Computed values

According to DFT (r2SCAN), MgPd5Si (magnesium palladium silicide) (space group P4/mmm) has an unscreened plasma frequency ωp from the r²SCAN functional of 5.20 eV, a r2SCAN square-wire resistivity ρ (w = 8 nm, T = 300 K) of 14.4 μΩ·cm, a phonon contribution to the resistivity at 77 K (Ziman formula, r2SCAN meta-GGA) of 1.30 μΩ·cm, a temperature coefficient of the phonon-limited resistivity at 300 K in r2SCAN of 0.36 % per K, a τ_Drude (300 K, r2SCAN) of 23.6 fs and a resistivity anisotropy ρ_max/ρ_min (r2SCAN) of 1.28. At the DFT (r2SCAN) level, LiRhSb (lithium rhodium antimonide) (space group P4/nmm) shows an unscreened plasma frequency ωp from the r²SCAN functional of 4.19 eV, a r2SCAN square-wire resistivity ρ (w = 8 nm, T = 300 K) of 55.8 μΩ·cm, a phonon contribution to the resistivity at 77 K (Ziman formula, r2SCAN meta-GGA) of 8.79 μΩ·cm, a temperature coefficient of the phonon-limited resistivity at 300 K in r2SCAN of 0.353 % per K, a τ_Drude (300 K, r2SCAN) of 6.1 fs and an electrical resistivity anisotropy ratio (max/min) of 1.38. At the DFT (r2SCAN) level, the Ta-W-Os compound Ta2WOs (space group Fm-3m) shows an unscreened plasma frequency ωp from the r²SCAN functional of 3.78 eV, a r2SCAN square-wire resistivity ρ (w = 8 nm, T = 300 K) of 34.4 μΩ·cm, a phonon contribution to the resistivity at 77 K (Ziman formula, r2SCAN meta-GGA) of 1.22 μΩ·cm, a temperature coefficient of the phonon-limited resistivity at 300 K in r2SCAN of 0.366 % per K, a τ_Drude (300 K, r2SCAN) of 39.6 fs and a resistivity anisotropy ρ_max/ρ_min (r2SCAN) of 1. According to DFT (r2SCAN), InTe (space group Fm-3m) has an unscreened plasma frequency ωp from the r²SCAN functional of 6.62 eV, a r2SCAN square-wire resistivity ρ (w = 8 nm, T = 300 K) of 35.2 μΩ·cm, a phonon contribution to the resistivity at 77 K (Ziman formula, r2SCAN meta-GGA) of 5.49 μΩ·cm, a temperature coefficient of the phonon-limited resistivity at 300 K in r2SCAN of 0.34 % per K, a τ_Drude (300 K, r2SCAN) of 4.5 fs and a resistivity anisotropy ρ_max/ρ_min (r2SCAN) of 1. According to DFT (r2SCAN), the Yb-Hg-Sn compound YbHgSn (space group P63mc) has an unscreened plasma frequency ωp from the r²SCAN functional of 2.21 eV, a r2SCAN square-wire resistivity ρ (w = 8 nm, T = 300 K) of 75.0 μΩ·cm, a phonon contribution to the resistivity at 77 K (Ziman formula, r2SCAN meta-GGA) of 9.23 μΩ·cm, a temperature coefficient of the phonon-limited resistivity at 300 K in r2SCAN of 0.341 % per K, a τ_Drude (300 K, r2SCAN) of 24.2 fs and an electrical resistivity anisotropy ratio (max/min) of 2.29. At the DFT (r2SCAN) level, V2ZnC MAX phase shows an unscreened plasma frequency ωp from the r²SCAN functional of 2.23 eV, a r2SCAN square-wire resistivity ρ (w = 8 nm, T = 300 K) of 85.5 μΩ·cm, a phonon contribution to the resistivity at 77 K (Ziman formula, r2SCAN meta-GGA) of 6.55 μΩ·cm, a temperature coefficient of the phonon-limited resistivity at 300 K of 0.41 % per K, a τ_Drude (300 K, r2SCAN) of 17.2 fs and a resistivity anisotropy ρ_max/ρ_min (r2SCAN) of 1.04. According to DFT (r2SCAN), D022 NbPd3 (space group I4/mmm) has an unscreened plasma frequency ωp from the r²SCAN functional of 4.52 eV, a r2SCAN square-wire resistivity ρ (w = 8 nm, T = 300 K) of 23.3 μΩ·cm, a ρph(77 K) from Ziman's resistivity formula of 1.99 μΩ·cm, a temperature coefficient of the phonon-limited resistivity at 300 K in r2SCAN of 0.36 % per K, a τ_Drude (300 K, r2SCAN) of 18.2 fs and a resistivity anisotropy ρ_max/ρ_min (r2SCAN) of 1.79. At the DFT (r2SCAN) level, the Pd-Bi compound PdBi (space group P63/mmc) shows an unscreened plasma frequency ωp from the r²SCAN functional of 7.05 eV, a r2SCAN square-wire resistivity ρ (w = 8 nm, T = 300 K) of 23.2 μΩ·cm, a phonon contribution to the resistivity at 77 K (Ziman formula, r2SCAN meta-GGA) of 2.48 μΩ·cm, a temperature coefficient of the phonon-limited resistivity at 300 K in r2SCAN of 0.34 % per K, a τ_Drude (300 K, r2SCAN) of 8.8 fs and an electrical resistivity anisotropy ratio (max/min) of 1.29. At the DFT (r2SCAN) level, rock-salt ScAs (space group Fm-3m) shows an unscreened plasma frequency ωp from the r²SCAN functional of 2.60 eV, a r2SCAN square-wire resistivity ρ (w = 8 nm, T = 300 K) of 68.4 μΩ·cm, a phonon contribution to the resistivity at 77 K (Ziman formula, r2SCAN meta-GGA) of 1.77 μΩ·cm, a temperature coefficient of the phonon-limited resistivity at 300 K in r2SCAN of 0.39 % per K, a τ_Drude (300 K, r2SCAN) of 40.3 fs and a resistivity anisotropy ρ_max/ρ_min (r2SCAN) of 1. According to DFT (r2SCAN), Li4RhH4 (space group I4/m) has an unscreened plasma frequency ωp from the r²SCAN functional of 4.03 eV, a r2SCAN square-wire resistivity ρ (w = 8 nm, T = 300 K) of 21.0 μΩ·cm, a phonon contribution to the resistivity at 77 K (Ziman formula, r2SCAN meta-GGA) of 1.45 μΩ·cm, a temperature coefficient of the phonon-limited resistivity at 300 K in r2SCAN of 0.494 % per K, a τ_Drude (300 K, r2SCAN) of 19.1 fs and an electrical resistivity anisotropy ratio (max/min) of 2.26. At the DFT (r2SCAN) level, rock-salt ThN shows an unscreened plasma frequency ωp from the r²SCAN functional of 6.67 eV, a r2SCAN square-wire resistivity ρ (w = 8 nm, T = 300 K) of 30.6 μΩ·cm, a phonon contribution to the resistivity at 77 K (Ziman formula, r2SCAN meta-GGA) of 2.64 μΩ·cm, a temperature coefficient of the phonon-limited resistivity at 300 K in r2SCAN of 0.39 % per K, a Drude transport lifetime τtr at T = 300 K of 5.2 fs and a resistivity anisotropy ρ_max/ρ_min (r2SCAN) of 1. At the DFT (r2SCAN) level, NaCa2N (sodium calcium nitride) (space group P-3m1) shows an unscreened plasma frequency ωp from the r²SCAN functional of 3.67 eV, a r2SCAN square-wire resistivity ρ (w = 8 nm, T = 300 K) of 17.4 μΩ·cm, a phonon contribution to the resistivity at 77 K (Ziman formula, r2SCAN meta-GGA) of 1.01 μΩ·cm, a temperature coefficient of the phonon-limited resistivity at 300 K in r2SCAN of 0.381 % per K, a τ_Drude (300 K, r2SCAN) of 50.8 fs and an electrical resistivity anisotropy ratio (max/min) of 80.85. At the DFT (r2SCAN) level, delta′-NbN (space group P63/mmc) shows an unscreened plasma frequency ωp from the r²SCAN functional of 3.10 eV, a r2SCAN square-wire resistivity ρ (w = 8 nm, T = 300 K) of 30.9 μΩ·cm, a phonon contribution to the resistivity at 77 K (Ziman formula, r2SCAN meta-GGA) of 1.25 μΩ·cm, a temperature coefficient of the phonon-limited resistivity at 300 K in r2SCAN of 0.46 % per K, a τ_Drude (300 K, r2SCAN) of 28.6 fs and a resistivity anisotropy ρ_max/ρ_min (r2SCAN) of 1.28. Experiment gives NbN (Fm-3m) a plasma energy of 7.17 eV (film, 295 K, Drude-Lorentz fit to published optical spectra). At the DFT (r2SCAN) level, the Mg-Bi compound Mg7Bi (space group P-6m2) shows an unscreened plasma frequency ωp from the r²SCAN functional of 5.20 eV, a r2SCAN square-wire resistivity ρ (w = 8 nm, T = 300 K) of 26.3 μΩ·cm, a phonon contribution to the resistivity at 77 K (Ziman formula, r2SCAN meta-GGA) of 4.19 μΩ·cm, a temperature coefficient of the phonon-limited resistivity at 300 K in r2SCAN of 0.35 % per K, a τ_Drude (300 K, r2SCAN) of 8.7 fs and an electrical resistivity anisotropy ratio (max/min) of 1.39. At the DFT (r2SCAN) level, the Ca-Zn compound CaZn (space group Cmcm) shows an unscreened plasma frequency ωp from the r²SCAN functional of 5.15 eV, a r2SCAN square-wire resistivity ρ (w = 8 nm, T = 300 K) of 17.0 μΩ·cm, a phonon contribution to the resistivity at 77 K (Ziman formula, r2SCAN meta-GGA) of 3.45 μΩ·cm, a temperature coefficient of the phonon-limited resistivity at 300 K in r2SCAN of 0.35 % per K, a τ_Drude (300 K, r2SCAN) of 10.4 fs and a resistivity anisotropy ρ_max/ρ_min (r2SCAN) of 3.08. According to DFT (r2SCAN), ScVB4 (scandium vanadium boride) (space group P6/mmm) has an unscreened plasma frequency ωp from the r²SCAN functional of 3.91 eV, a r2SCAN square-wire resistivity ρ (w = 8 nm, T = 300 K) of 24.0 μΩ·cm, a ρph(77 K) from Ziman's resistivity formula of 0.35 μΩ·cm, a temperature coefficient of the phonon-limited resistivity at 300 K in r2SCAN of 0.55 % per K, a τ_Drude (300 K, r2SCAN) of 29.4 fs and a resistivity anisotropy ρ_max/ρ_min (r2SCAN) of 2.13. At the DFT (r2SCAN) level, the Li-Rh-Al compound LiRhAl2 (space group Fm-3m) shows an unscreened plasma frequency ωp from the r²SCAN functional of 7.35 eV, a r2SCAN square-wire resistivity ρ (w = 8 nm, T = 300 K) of 19.4 μΩ·cm, a phonon contribution to the resistivity at 77 K (Ziman formula, r2SCAN meta-GGA) of 1.16 μΩ·cm, a temperature coefficient of the phonon-limited resistivity at 300 K in r2SCAN of 0.38 % per K, a τ_Drude (300 K, r2SCAN) of 10.4 fs and a resistivity anisotropy ρ_max/ρ_min (r2SCAN) of 1. According to DFT (r2SCAN), BaPd2Bi2 (space group P21/m) has an unscreened plasma frequency ωp from the r²SCAN functional of 3.95 eV, a r2SCAN square-wire resistivity ρ (w = 8 nm, T = 300 K) of 46.1 μΩ·cm, a phonon contribution to the resistivity at 77 K (Ziman formula, r2SCAN meta-GGA) of 8.62 μΩ·cm, a temperature coefficient of the phonon-limited resistivity at 300 K in r2SCAN of 0.341 % per K, a τ_Drude (300 K, r2SCAN) of 8.1 fs and an electrical resistivity anisotropy ratio (max/min) of 3.60. According to DFT (r2SCAN), LaCoSi3 (space group I4mm) has an unscreened plasma frequency ωp from the r²SCAN functional of 3.84 eV, a r2SCAN square-wire resistivity ρ (w = 8 nm, T = 300 K) of 44.3 μΩ·cm, a phonon contribution to the resistivity at 77 K (Ziman formula, r2SCAN meta-GGA) of 2.81 μΩ·cm, a temperature coefficient of the phonon-limited resistivity at 300 K of 0.40 % per K, a τ_Drude (300 K, r2SCAN) of 11.9 fs and a resistivity anisotropy ρ_max/ρ_min (r2SCAN) of 1.21. According to DFT (r2SCAN), Sc2AsCl2 (space group P-3m1) has an unscreened plasma frequency ωp from the r²SCAN functional of 3.18 eV, a r2SCAN square-wire resistivity ρ (w = 8 nm, T = 300 K) of 34.5 μΩ·cm, a phonon contribution to the resistivity at 77 K (Ziman formula, r2SCAN meta-GGA) of 3.84 μΩ·cm, a temperature coefficient of the phonon-limited resistivity at 300 K in r2SCAN of 0.38 % per K, a τ_Drude (300 K, r2SCAN) of 15.0 fs and a resistivity anisotropy ρ_max/ρ_min (r2SCAN) of 83.52. According to DFT (r2SCAN), the Li-Pt-Ag compound Li4PtAg (space group P-3m1) has an unscreened plasma frequency ωp from the r²SCAN functional of 5.68 eV, a r2SCAN square-wire resistivity ρ (w = 8 nm, T = 300 K) of 14.5 μΩ·cm, a phonon contribution to the resistivity at 77 K (Ziman formula, r2SCAN meta-GGA) of 1.74 μΩ·cm, a temperature coefficient of the phonon-limited resistivity at 300 K in r2SCAN of 0.376 % per K, a τ_Drude (300 K, r2SCAN) of 13.9 fs and an electrical resistivity anisotropy ratio (max/min) of 1.76. At the DFT (r2SCAN) level, LaMg2As2 (lanthanum magnesium arsenide) (space group P-3m1) shows an unscreened plasma frequency ωp from the r²SCAN functional of 3.40 eV, a r2SCAN square-wire resistivity ρ (w = 8 nm, T = 300 K) of 58.2 μΩ·cm, a phonon contribution to the resistivity at 77 K (Ziman formula, r2SCAN meta-GGA) of 13.26 μΩ·cm, a temperature coefficient of the phonon-limited resistivity at 300 K in r2SCAN of 0.35 % per K, a τ_Drude (300 K, r2SCAN) of 6.5 fs and an electrical resistivity anisotropy ratio (max/min) of 18.30. At the DFT (r2SCAN) level, NaAu2 (space group Fd-3m) shows an unscreened plasma frequency ωp from the r²SCAN functional of 5.81 eV, a phonon contribution to the resistivity at 77 K (Ziman formula, r2SCAN meta-GGA) of 2.44 μΩ·cm, a temperature coefficient of the phonon-limited resistivity at 300 K in r2SCAN of 0.34 % per K, a τ_Drude (300 K, r2SCAN) of 13.3 fs, a resistivity anisotropy ρ_max/ρ_min (r2SCAN) of 1 and a minimum over directions of the r2SCAN phonon-limited resistivity ρ at 300 K of 10.88 μΩ·cm. At the DFT (r2SCAN) level, V2AuC (vanadium gold carbide) (space group P63/mmc) shows an unscreened plasma frequency ωp from the r²SCAN functional of 4.23 eV, a r2SCAN square-wire resistivity ρ (w = 8 nm, T = 300 K) of 33.8 μΩ·cm, a phonon contribution to the resistivity at 77 K (Ziman formula, r2SCAN meta-GGA) of 1.63 μΩ·cm, a temperature coefficient of the phonon-limited resistivity at 300 K in r2SCAN of 0.42 % per K, a Drude transport lifetime τtr at T = 300 K of 15.3 fs and a resistivity anisotropy ρ_max/ρ_min (r2SCAN) of 1.16. According to DFT (r2SCAN), the Tc-Al compound Tc2Al (space group I4/mmm) has an unscreened plasma frequency ωp from the r²SCAN functional of 4.96 eV, a r2SCAN square-wire resistivity ρ (w = 8 nm, T = 300 K) of 25.3 μΩ·cm, a phonon contribution to the resistivity at 77 K (Ziman formula, r2SCAN meta-GGA) of 1.56 μΩ·cm, a temperature coefficient of the phonon-limited resistivity at 300 K in r2SCAN of 0.39 % per K, a τ_Drude (300 K, r2SCAN) of 14.0 fs and a resistivity anisotropy ρ_max/ρ_min (r2SCAN) of 1.75. At the DFT (r2SCAN) level, the Lu-Hg-In compound LuHgIn (space group P63mc) shows an unscreened plasma frequency ωp from the r²SCAN functional of 2.54 eV, a r2SCAN square-wire resistivity ρ (w = 8 nm, T = 300 K) of 57.2 μΩ·cm, a phonon contribution to the resistivity at 77 K (Ziman formula, r2SCAN meta-GGA) of 5.39 μΩ·cm, a temperature coefficient of the phonon-limited resistivity at 300 K in r2SCAN of 0.343 % per K, a τ_Drude (300 K, r2SCAN) of 30.1 fs and a resistivity anisotropy ρ_max/ρ_min (r2SCAN) of 3.27. According to DFT (r2SCAN), hexagonal Ta2N (space group P-31m) has an unscreened plasma frequency ωp from the r²SCAN functional of 4.02 eV, a r2SCAN square-wire resistivity ρ (w = 8 nm, T = 300 K) of 27.8 μΩ·cm, a phonon contribution to the resistivity at 77 K (Ziman formula, r2SCAN meta-GGA) of 4.88 μΩ·cm, a temperature coefficient of the phonon-limited resistivity at 300 K in r2SCAN of 0.369 % per K, a τ_Drude (300 K, r2SCAN) of 10.3 fs and an electrical resistivity anisotropy ratio (max/min) of 2.18. According to DFT (r2SCAN), beta-Ta2H (space group C222) has an unscreened plasma frequency ωp from the r²SCAN functional of 5.96 eV, a r2SCAN square-wire resistivity ρ (w = 8 nm, T = 300 K) of 21.4 μΩ·cm, a phonon contribution to the resistivity at 77 K (Ziman formula, r2SCAN meta-GGA) of 1.96 μΩ·cm, a temperature coefficient of the phonon-limited resistivity at 300 K of 0.36 % per K, a τ_Drude (300 K, r2SCAN) of 11.5 fs and a resistivity anisotropy ρ_max/ρ_min (r2SCAN) of 1.14.